Simulation summary

KLaTi2O6 [Pmm2], -1.2% uniaxial strain along [001]; PET-OMAD-S (machine-learned potential); volume per atom 11.9 A^3/atom
MoTe₂, sheet; DFT (LDA) (remark: without LO-TO splitting); highest Γ-point phonon frequency 300 cm-1
bütschliite K₂CaC₂O₆, -1.5% biaxial strain in the (0001) plane; DFT (PBE); effective mass of electrons 0.73 m_e
Al4P2AsSb [Cm]; GFN1-xTB (tight binding); volume per atom 22.1 A^3/atom
NbWS₂Se₂ [P-6m2, no. 187]; PBE+D3(BJ); E_form -0.85 eV/atom
VPt₃Se₈ [P-3m1, no. 164], +2% uniaxial strain along [1-100]; PBE+D3(BJ); volume per atom 20.1 A^3/atom
LiNbO3-type MgSiO₃, -0.8% uniaxial strain along [1-100]; rigid-ion Morse (force field); E_strained − E_unstrained 0.503 meV atom⁻¹; applied uniaxial stress (σ > 0 for tension) -2.289 GPa
AlGa₃N₄ [P3m1, no. 156]; DFT (PBEsol); computed bandgap 2.28 eV; vs expt.: Al0.25Ga0.75N (alloy): optical gap = 4.2 eV (film, nanostructure, 10 K, approximate absorption edge, waveguide layer in GaN quantum dot heterostructure, photoluminescence excitation)
brucite-type H₂NiO₂, +1.5% biaxial strain in the (0001) plane; rev-vdW-DF2; computed bandgap 0.91 eV; vs expt.: H2NiO2 (P-3m1): optical gap = 3.7 eV (approximate, p-type, discharged electrode material, optical absorption)
SnGeTe2 [C2/m], +1.5% biaxial strain in the (100) plane, other dimensions held; DFT (PBE) (remark: doubtful: the gap is so narrow that the bands may be inverted); effective mass of electrons 0.12 m_e
Na₃LiI₄ [P-43m, no. 215]; PET-OMAD-S (machine-learned potential) (remark: without LO-TO splitting); highest Γ-point phonon frequency 261 cm-1
FePt₂Ni [Cmmm, no. 65], +2% biaxial strain in the (001) plane; DFT (r2SCAN); total magnetic moment per atom 0.00 Bohr magnetons per atom
Li₂CuO₂ [Immm, no. 71]; WC (remark: doubtful: a missing or small moment may come from starting with too little spin, or none); total magnetic moment per atom 0.00 Bohr magnetons per atom; vs expt.: saturation moment per atom = 0.198 μB (single crystal, in a saturating field, 1.45 K, pulsed-field magnetization to 60 T)
Mg₄GeSiO₈ [P3m1, no. 156]; SevenNet-l3i5 (machine-learned potential); volume per atom 11.1 A^3/atom
Sr₂ZrPbO₆ [P4/mmm, no. 123]; DFT (PBE); lowest ω_opt(Γ) (< 0 if imaginary) -89.89 cm-1
rock-salt GeTe; DFT (LDA); volume per atom 25.5 A^3/atom; vs expt.: volume = 27.16 Å³/atom (diffraction)